First-principles data

Q: What does DFT-r2SCAN give for haydeeite (Cu₃MgO₆H₆Cl₂)?
A: The magnetic moment per atom is 0.17 Bohr magnetons per atom.

Task: estimate the DFT-PBE result for YFe3 (space group R-3m).
Answer: magnetic moment per atom 1.34 Bohr magnetons per atom
Experiment gives YFe3 (R-3m) a saturation moment per atom of 1.25 μB.

Task: estimate the HSEsol result for body-centered cubic V.
Answer: magnetic moment per atom 0.68 Bohr magnetons per atom

Task: estimate the PBE0 result for FeBiBa₂S₅ (space group No. 62) (remark: in its own antiferromagnetic order).
Answer: magnetic moment per atom 0.00 Bohr magnetons per atom

Q: What does BEEF-vdW give for 1T-CrTe₂?
A: The magnetic moment per atom is 0.83 Bohr magnetons per atom.
In the lab, CrTe2 (P-3m1) shows a saturation moment per atom of 0.5667 μB.

Task: estimate the DFT-r2SCAN result for hexagonal Sc3In (space group P63/mmc).
Answer: magnetic moment per atom 0.47 Bohr magnetons per atom
In experiments on it, the saturation moment per atom is 0.03 μB.

Q: What does DFT-HSE06 give for fcc Ni?
A: The magnetic moment per atom is 0.92 Bohr magnetons per atom.
Measurements on Ni (Fm-3m) find a saturation moment per atom of 0.616 μB (fcc, ground state, T = 0).

Q: What does optB86b-vdW give for Cs2CuCl4 (space group Pnma) (remark: in its own antiferromagnetic order)?
A: The magnetic moment per atom is 0.00 Bohr magnetons per atom.
Measurements on Cs2CuCl4 (I4/mmm) find a saturation moment per atom of 0.1457 μB (along c, 2 K, magnetometry).

Q: What does SCAN give for orthorhombic perovskite MnNaF₃ (remark: in its own antiferromagnetic order)?
A: The magnetic moment per atom is 0.00 Bohr magnetons per atom.

Q: What does vdW-DF2 give for inverse spinel Fe₂MgO₄ (space group No. 74)?
A: The magnetic moment per atom is 0.01 Bohr magnetons per atom.
In the lab, Fe2MgO4 (spinel, Fd-3m) shows a saturation moment per atom of 0.157 μB.

Task: estimate the PBE0 result for spinel Mn₂ZnO₄ (remark: in its own antiferromagnetic order).
Answer: magnetic moment per atom 0.00 Bohr magnetons per atom

Q: What does r2SCAN+D4 give for Bi2MnTe4 (space group R-3m) (remark: in its own antiferromagnetic order)?
A: The magnetic moment per atom is 0.00 Bohr magnetons per atom.